Simulation summary

Within DFT-r2SCAN, a Ba_Sr center (site 2 of 2) in Al2 O9 Sr3 Ta1 (P-3m1, No. 164) (1 of 9 replaced) is found to have an a-axis lattice constant of 5.474 Å, a lattice constant c of 6.736 Å, a mean dopant–neighbour distance over the 12 closest atoms of 2.780 Å and a relative change in volume per atom of 0.923 %.
Within PET-OMat-S (machine-learned potential), Ag2 La1 Zn1 (R-3m, No. 166) is found to have a VRH shear modulus G of 16.89 GPa, an aggregate Young's modulus Y (VRH) of 46.29 GPa, a C11 of 97.72 GPa, a C12 of 58.40 GPa, a C13 of 42.77 GPa and a C33 of 68.26 GPa.
Within DFT-r2SCAN, V substituting for Ti (site 1 of 2) in hexagonal BaTiO3 (P63/mmc) (1 in 6) (remark: doubtful: the cell's symmetry or starting geometry may have kept it from a lower structure) is found to have a mean dopant–neighbour distance over the 6 closest atoms of 1.960 Å.
Within DFT-PBEsol, SrVSbO6 (Cm) (remark: doubtful: the cell and its end members may not have kept one structure) is found to have an alloy formation enthalpy from the C2/m parent compounds SrV2O6 and SrSb2O6 of 29.08 meV atom⁻¹.
The (101) surface of Al4 Hf1 Ti2 (I4/mmm, No. 139) (thickness t = 12.4 Å) was studied in SOGGA, where its WF equals 4.4 eV.
Within HISS, Co2RhPd12 (C2/m) is found to have a spin polarization near EF of -54.23 % and a maximum spin magnetic moment on a single atom of 2.509 μ_B.
The (11-20) surface of Cl6 Cs1 Hg1 In1 (P312, No. 149) (thickness t = 6.8 Å) was studied in DFT-HSE06, where its average nearest-neighbor distance equals 2.530 Å, its film thickness (nucleus to nucleus) equals 7.151 Å and its separation of the closest pair of atoms equals 2.327 Å.
Within DFT-HSE06, the (010) surface of Ac1 C1 F1 N2 (P2_1/m, No. 11) (thickness t = 12.3 Å) is found to have a surface energy σ of 0.7 J m-2.
Within AM05, a Zr_La center in La1 O1 P1 Ti1 (P4/nmm, No. 129) (1 of 8 replaced) (remark: doubtful: it includes the strain energy of another functional's geometry) is found to have a substitutional energy of 1.1 eV.
Mg1 Pt1 Zn1 (F-43m, No. 216) was studied in DFT-PBEsol (remark: doubtful), where its electronic density of states near the Fermi level (within about 0.4 eV) equals 0.339 states/eV per atom, its VRH shear modulus G equals 20.73 GPa, its aggregate Young's modulus Y (VRH) equals 57.94 GPa, its C44 equals 19.20 GPa, its Poisson's ratio (Hill) equals 0.397 and its polycrystalline longitudinal sound velocity equals 3.755 km/s.
Pb2 Se3 Sr1 (Immm, No. 71) was studied in PET-MAD-S 1.6 (machine-learned potential), where its bulk modulus B equals 49 GPa.
Within DFT-r2SCAN, the (010) surface of Ge1 Li2 Pb1 S3 Se1 (Cm, No. 8) (thickness t = 18.4 Å) (remark: doubtful: it includes the strain energy of another functional's geometry) is found to have a surface energy σ of 0.4 J m-2.
A Sb_Bi center in Ba2 Bi1 O6 Sc1 (Fm-3m, No. 225) (1 of 4 replaced) was studied in DFT-HSE06, where its substitutional energy equals -2.8 eV.
Within DFT-HSE06, the (100) surface of As3 Mo2 (P2_1/m, No. 11) (thickness t = 12.0 Å) (remark: doubtful: it includes the strain energy of another functional's geometry) is found to have a surface energy σ of 0.9 J m-2.
Within DFT (LDA), the (110) surface of MnRh2Ga (Fm-3m) (8.4 Å film) is found to have an electronic density of states near the Fermi level (within about 0.2 eV) of 0.910 states/eV per atom, a spin polarization near EF of 44.28 % and a maximum spin magnetic moment on a single atom of 3.945 μ_B.
Within DFT-PBEsol, a neutral Ca_i center in Ag1 Al4 Ca2 Ga3 (P-4m2, No. 115) (30-site supercell, all Δμ = 0 relative to the elemental phases) is found to have an energy of formation of 2.6 eV.
Within DFT-PBEsol, Cr1 Mn2 Ni5 (I4/mmm, No. 139) (remark: doubtful) is found to have a ΔHf of -0.1 eV per atom.
Y substituting for La in a sheet of LaFI2 (1 in 9) was studied in HSEsol, where its computed largest spacing between adjacent energy levels near the Fermi level equals 3.707 eV and its computed E_gap (HOMO-LUMO) equals 3.707 eV.
Na substituting for K (site 2 of 2) in K2SrSnCl6 (R3) (1 in 6) was studied in rMS-RPBEl (remark: doubtful: it includes the strain energy of another functional's geometry), where its substitutional energy equals 0.5 eV.
A Ti_Sc center in Cu2 Ga2 Sc1 Y1 (P-3m1, No. 164) (1 of 6 replaced) was studied in DFT-r2SCAN, where its electronic density of states near the Fermi level (within about 0.4 eV) equals 0.500 states/eV per atom.
Within CAM-B3LYP, a Zr_Hg center in metacinnabar (HgS) (6.25% Zr doping) is found to have a computed largest spacing between adjacent energy levels near the Fermi level of 1.158 eV and a computed E_gap (HOMO-LUMO) of 0.000 eV. In the lab, HgS (F-43m) shows an optical gap of 0.54 eV (film, absorption edge from transmission and reflection).
Within DFT-r2SCAN, Cd substituting for Zn (site 2 of 2) in HgZn3Se4 (Pmn21) (4.17% Cd) is found to have a computed largest spacing between adjacent energy levels near the Fermi level of 1.090 eV and a computed E_gap (HOMO-LUMO) of 1.090 eV.
The (001) surface of LaAs2 (P21/c) (10.2 Å film) was studied in DFT (LDA), where its electron affinity equals 3.4 eV.
The (11-20) surface of Zr2AlN (R-3m) (8.0 Å film) was studied in DFT-PBEsol, where its electronic density of states near the Fermi level (within about 0.2 eV) equals 0.553 states/eV per atom.